| Compound | Symmetry | Case | Functional | Remark | Result | lab value |
|---|---|---|---|---|---|---|
| PdPtSi2 | P21/m | 1 + 1 superlattice | DFT (PBE) | - | electronic density of states near the Fermi level (within about 0.4 eV) 0.246 states/eV per atom | - |
| ordered PbSe$_{0.5}$S$_{0.5}$ | P4/nmm, no. 129 | 4 + 4 superlattice | DFT (PBE) | - | average volume per atom 29 Å^3/atom | - |
| CdPbHg$_2$Se$_4$ | P3m1, no. 156 | 2 + 2 superlattice | SevenNet-l3i5 (machine-learned potential) | - | enthalpy of formation -0.4 eV atom⁻¹ | - |
| RbNaLi2Se4 | P-6m2 | 3 + 3 superlattice | DFT (PBEsol) | - | enthalpy of formation -0.7 eV atom⁻¹ | - |
| Sc$_4$AlGaN$_6$ | P4/mmm, no. 123 | 1 + 1 superlattice | DFT (PBEsol) | doubtful: the gap is so narrow that the bands may be inverted | electron effective mass 0.21 m_e | - |
| indium(II) selenide | - | 2D slab, two layers, turned 180°, Se over In | PBE+D4 | - | bilayer E$_{bind}$ per unit area 0.298 J/m^2 | - |
| BiSbSeTe$_2$ | - | 2D slab, two layers, parallel, Te over Te | optB86b-vdW | doubtful | valence band maximum below the vacuum level 5.1 eV | - |
| BaAgBi | P6$_3$/mmc, no. 194 | - | DFT (r2SCAN) | - | Voigt–Reuss–Hill shear modulus 24.71 GPa; E$_{Hill}$ 61.15 GPa; C$_{11}$ 90.48 GPa; C$_{12}$ 32.08 GPa; C$_{13}$ 19.31 GPa; C$_{33}$ 48.16 GPa | - |
| HfZrTiSnO$_8$ | P2, no. 3 | 1 + 1 superlattice | SevenNet-l3i5+D3(BJ) (machine-learned potential) | - | enthalpy of formation -2.9 eV atom⁻¹ | - |
| Mg$_3$Sn$_3$S$_4$Se$_2$ | P2/c, no. 13 | 2 + 2 superlattice | DFT (PBE) | - | enthalpy of formation -0.8 eV atom⁻¹ | - |
| PbSnTeSe | P4/mmm | - | rev-vdW-DF2 | - | average volume per atom 32 Å^3/atom | - |
| PtSSe | - | sheet, two layers, turned 180°, Se over S | PBE+D3(BJ) | - | theoretical energy band gap 0.9 eV | - |
| Cd2AsBr | - | sheet, two layers, turned 180°, Cd over Br | DFT (r2SCAN) | doubtful | workfunction 4.6 eV | - |
| Sb2SeTe2 | - | sheet | DFT-LDA | - | theoretical lowest direct band-gap energy E$_{dir}$ 0.963 eV | - |
| tungstic oxide | P4/nmm, no. 129 | - | DFT-LDA | - | average volume per atom 14 Å^3/atom | volume 13.83 Å³/atom (diffraction) |
| molybdenum mononitride | P6$_3$/mmc, no. 194 | - | DFT (PBE) | - | electronic density of states near the Fermi level (within about 0.4 eV) 0.397 states/eV per atom | - |
| Al$_3$Ga$_3$P$_2$As$_2$Sb$_2$ | Pm, no. 6 | 1 + 1 superlattice | PET-MAD-S 1.6 (machine-learned potential) | - | enthalpy of formation -0.4 eV atom⁻¹ | - |
| tungsten sulfide selenide | P$\bar{6}$m2, no. 187 | 2 + 2 superlattice | DFT-LDA | - | Voigt–Reuss–Hill shear modulus 46.72 GPa; E$_{Hill}$ 111.2 GPa; isotropic Poisson ratio (VRH) 0.191 | - |
| hafnium mononitride | P6$_3$/mmc, no. 194 | - | DFT (PBE) | - | mass density 13.61 g/cm³; average nearest-neighbor distance ⟨d$_{NN}$⟩ 2.275 Å; cell parameter a 3.155 Å; lattice parameter c 5.448 Å; average distance from Hf to its 6 nearest neighbors 2.275 Å | HfN (cubic, Fm-3m): density 13.9 g/cm³ |
| metallic lead | Fm$\bar{3}$m, no. 225 | - | SCAN | - | average volume per atom 31 Å^3/atom | volume 30.33 Å³/atom (diffraction) |
| Fe2MnNiB4 | Pm | 1 + 1 superlattice | DFT (PBEsol) | - | total magnetic moment per atom 0.4 μB per atom | - |
| ordered In$_{0.5}$Ga$_{0.5}$S | - | 2D slab, two layers, parallel, S over In | PBE+rVV10L | doubtful | valence band maximum below the vacuum level 6.4 eV | - |
| ZrNbN$_2$ | C2/m, no. 12 | - | DFT (PBEsol) | - | average volume per atom 11 Å^3/atom | - |
| PbBi2Te4 | - | sheet, two layers, parallel, Te over Te | hybrid DFT (HSE06) | - | theoretical energy band gap 1.3 eV | - |